DFT results

VMo₂S₄ [C2/m], under uniaxial strain of +2.4% in the [001] direction | SevenNet-l3i5 (machine-learned potential) | volume 16.4 Å³/atom; vs measured: unstrained VMo2S4 (C2/m): volume 16.03 Å³/atom (diffraction)